Task: estimate the LDA (VWN) result for tetragonal W-Pd compound WPd4 in I4/mmm (remark: doubtful).
Answer: density of states N(E) averaged over approximately EF ± 0.2 eV 1.019 states/eV per atom

Q: What does rev-vdW-DF2 give for wurtzite InAs in P63mc (+0.8% uniaxial strain along [0001])?
A: The ΔE vs. the undeformed cell is 0.509 meV atom⁻¹ and the σ (uniaxial, tension positive) is 0.687 GPa.

Q: What does GGA-PBEsol give for tetragonal BeMgSe2 (beryllium magnesium selenide) in I-42d?
A: The elastic stiffness coefficient c13 is 50.57 GPa, the elastic stiffness coefficient c33 is 71.26 GPa, the elastic stiffness coefficient c44 is 38.60 GPa, the Voigt-Reuss-Hill Poisson ratio ν_VRH is 0.308, the polycrystalline longitudinal elastic wave velocity vl is 5.074 km/s and the vt (polycrystal) is 2.671 km/s.

Task: estimate the GGA-PBEsol result for trigonal ordered Cd0.5Hg0.5S0.5Se0.5 in P3m1.
Answer: mean atomic volume 27 A^3/atom

Q: What does PET-OMAD-S (machine-learned potential) give for Ga4Al2BAs7 in R3m?
A: The formation energy per atom is -0.2 eV/atom.

Q: What does WC give for chalcopyrite zinc germanium arsenide in I-42d?
A: The mean atomic volume is 23 A^3/atom.
As measured, it has a volume of 22.40 Å³/atom (diffraction).

Q: What does HSE give for tetragonal Ni-Rh compound NiRh2 in I4/mmm (in the IrRh2 lattice)?
A: The magnetic moment per atom is 1.2 μB per atom.

Task: estimate the r2SCAN+rVV10 result for La2Ir2Ni in Immm (+4.5% biaxial strain in the (001) plane).
Answer: density of states N(E) averaged over approximately EF ± 0.2 eV 0.491 states/eV per atom, ΔE vs. the undeformed cell 53.96 meV atom⁻¹ and mean in-plane stress (negative in compression) 8.671 GPa

Task: estimate the MACE-MPA-0 (machine-learned potential) result for tetragonal SrGaN (strontium gallium nitride) in P4/nmm.
Answer: polycrystalline shear modulus in the Voigt-Reuss-Hill approximation 23.72 GPa, modulus of elasticity (Hill average) 61.87 GPa, elastic stiffness coefficient c11 87.06 GPa, elastic stiffness coefficient c12 30.41 GPa, elastic stiffness coefficient c13 27.08 GPa and elastic stiffness coefficient c33 138.6 GPa

Q: What does GGA-PBEsol give for monoclinic ordered Ga0.25Al0.75P0.25As0.75 in Cm (biaxially strained by -0.5% in the (010) plane)?
A: The ΔE vs. the undeformed cell is 0.539 meV atom⁻¹ and the mean in-plane stress (negative in compression) is -0.781 GPa.

Task: estimate the LDA result for orthorhombic Zr-Rh-Pd-Pt compound ZrRhPdPt in Pmmm.
Answer: density of states N(E) averaged over approximately EF ± 0.2 eV 0.772 states/eV per atom and mean magnitude of the group velocity on the Fermi surface 3.304 10⁵ m/s

Q: What does GW (G₀W₀@r2SCAN) give for rhombohedral NaYSSe in R3m?
A: The theoretical minimum direct band gap is 4.409 eV.

Task: estimate the GGA-PBEsol result for tetragonal VPtO4 (vanadium platinum oxide) in I41md (remark: not the ground state).
Answer: formation energy per atom -1.5 eV/atom

Task: estimate the WC result for monoclinic ordered CaZn0.5Cd1.5GaAl in C2 (shear strain of +2.25% between the [001] and [010] directions).
Answer: density of states N(E) averaged over approximately EF ± 0.2 eV 0.319 states/eV per atom, ΔE vs. the undeformed cell 1.079 meV atom⁻¹ and τ 0.752 GPa

Q: What does HSE give for trigonal ordered Rb0.5Cs0.5ZnAs in P-3m1?
A: The elastic stiffness coefficient c13 is 7.64 GPa, the elastic stiffness coefficient c33 is 48.31 GPa, the elastic stiffness coefficient c44 is 13.88 GPa, the Voigt-Reuss-Hill Poisson ratio ν_VRH is 0.216, the polycrystalline longitudinal elastic wave velocity vl is 3.667 km/s and the vt (polycrystal) is 2.208 km/s.

Task: estimate the HSE result for orthorhombic Ag-Cu-Al compound AgCuAl6 in Cmmm (remark: doubtful: it includes the strain energy of another functional's geometry).
Answer: formation energy per atom 0.0 eV/atom

Task: estimate the rev-vdW-DF2 result for r-boron nitride in R3m (ε_[11-20] = +1%, uniaxial).
Answer: theoretical VBM–CBM gap 4.0 eV
When unstrained BN (3-layer polytype, R3m) is measured, the optical gap is 5.95 eV (8 K, micro-photoluminescence).

Task: estimate the PBEsol on HSE06 bands with spin–orbit coupling result for rhombohedral ordered AlAs0.5Sb0.5 in R3m (ε_[0001] = +1%, uniaxial).
Answer: electron mobility (directional average, 300 K) 3040 cm² V⁻¹ s⁻¹, μe along the stress axis at room temperature 2715 cm² V⁻¹ s⁻¹, electron mobility μe at room temperature averaged over directions normal to the stress axis 3203 cm² V⁻¹ s⁻¹, hole mobility μh at room temperature (averaged over directions) 644.6 cm² V⁻¹ s⁻¹, 300 K mobility of holes in the loading direction 131.6 cm² V⁻¹ s⁻¹ and average hole mobility perpendicular to the stress at room temperature 901.1 cm² V⁻¹ s⁻¹

Q: What does r²SCAN give for orthorhombic ordered Sn0.125Si0.875 in Amm2 (in the GeSi7 lattice)?
A: The mean nearest-neighbour (NN) spacing is 2.335 Å and the mean distance d_avg of the 4 nearest atoms from the Sn site is 2.474 Å.

Task: estimate the HISS+SOC result for tetragonal Ta-Cr compound Ta3Cr5 in P4/mmm.
Answer: density of states N(E) averaged over approximately EF ± 0.2 eV 0.397 states/eV per atom

Task: estimate the PET-OMat-S (machine-learned potential) result for FeSeS in Pmn21 (+1.5% shear strain between [010] and [001]).
Answer: lattice thermal conductivity at room temperature, averaged over x, y and z 23.67 W/mK and κl,avg (300 K, no isotope scattering) 26.23 W/mK

Task: estimate the r2SCAN+D3(BJ) result for trigonal HfMoS3Te in P3m1 (pressure: 3 GPa).
Answer: density of states N(E) averaged over approximately EF ± 0.2 eV 0.583 states/eV per atom

Q: What does MS2 give for rhombohedral Cu3VSe3Te in R3m (remark: doubtful: it includes the strain energy of another functional's geometry)?
A: The formation energy per atom is -0.4 eV/atom.

Q: What does MACE-MPA-0 (machine-learned potential) give for cubic Mg-Sc-Cu compound Mg2ScCu in F-43m?
A: The bulk modulus B0 is 56 GPa.

Q: What does LDA give for monoclinic Mn2AuC (manganese gold carbide) in C2/m?
A: The density of states N(E) averaged over approximately EF ± 0.4 eV is 0.684 states/eV per atom, the spin polarization near the Fermi level is -18.21 % and the largest on-site spin moment is 2.446 μ_B.

Task: estimate the LAK result for tetragonal SrMg2H6 (strontium magnesium hydride) in P4/mmm.
Answer: mean atomic volume 13 A^3/atom

Task: estimate the MACE-MPA-0 (machine-learned potential) result for YAl3O6 in R-3.
Answer: polycrystalline shear modulus in the Voigt-Reuss-Hill approximation 99.85 GPa, modulus of elasticity (Hill average) 251.5 GPa, elastic stiffness coefficient c11 384.1 GPa, elastic stiffness coefficient c12 127.2 GPa, elastic stiffness coefficient c13 66.42 GPa and elastic stiffness coefficient c33 304.2 GPa

Q: What does MACE-MPA-0 (machine-learned potential) give for trigonal Rb2NaRhH6 (rubidium sodium rhodium hydride) in P-3m1?
A: The polycrystalline shear modulus in the Voigt-Reuss-Hill approximation is 7.15 GPa, the modulus of elasticity (Hill average) is 18.59 GPa, the elastic stiffness coefficient c11 is 31.45 GPa, the elastic stiffness coefficient c12 is 13.91 GPa, the elastic stiffness coefficient c13 is 2.25 GPa and the elastic stiffness coefficient c33 is 39.24 GPa.

Task: estimate the LDA result for NaLiIn2Te4 in I-4.
Answer: theoretical VBM–CBM gap 1.2 eV

Q: What does r2SCAN+D3(BJ) give for delta-GaSe in P63mc (+2% uniaxial strain along [11-20], other dimensions held) (remark: without LO-TO splitting)?
A: The highest optical phonon frequency at Γ is 306 cm⁻¹.
As measured, unstrained GaSe (P-6m2) has a highest zone-centre phonon of 306 cm⁻¹ (Raman).

Task: estimate the GGA-PBEsol result for hexagonal zinc telluride (ZnTe) in P63/mmc.
Answer: density of states N(E) averaged over approximately EF ± 0.2 eV 0.287 states/eV per atom and mean magnitude of the group velocity on the Fermi surface 5.630 10⁵ m/s

Q: What does SOGGA give for orthorhombic PtNiGeSi in Pmm2?
A: The formation energy per atom is -0.5 eV/atom.